Calculated properties

compound; space group; case; functional; calculated band-gap energy [eV]; experimental value
CsUF6 (cesium hexafluorouranate(V)); R-3, no. 148; -; revM06; 7.18; -
PrAg3Sb2; P-3m1; -; mTASK; 0.00; -
CsMoSO6; P312, no. 149; -; HSE; 1.81; -
Ir3CuAl4; P4/mmm, no. 123; -; HSE; 0.00; -
MnZnGa4O8; F-43m; -; HSE03; 2.54; -
Hf3Ti2In3; Immm, no. 71; -; HSE03; 0.00; -
Sr2FeTaO6; P4/mmm, no. 123; (001) in-plane biaxial strain of +3%, no out-of-plane cell relaxation; rev-vdW-DF2+U; 0.30; Sr2FeTaO6 (alloy, Pnma): band gap = 2.08 eV (nanostructure, diffuse reflectance)
C10H10AuN2Se8; P-1, no. 2; with the lattice vectors of C10H10AuN2S8; HSE06+D3(BJ); 0.00; -